L21 AlAu$_2$Mn, (110) facet, t$_{film}$ = 9.0 Å
functional: RPBE
magnetic moment per atom: 1.0 Bohr magnetons per atom

fct PtCo
functional: PBEsol
magnetic moment per atom: 1.1 Bohr magnetons per atom
experimental value: net moment 1.2 μB/atom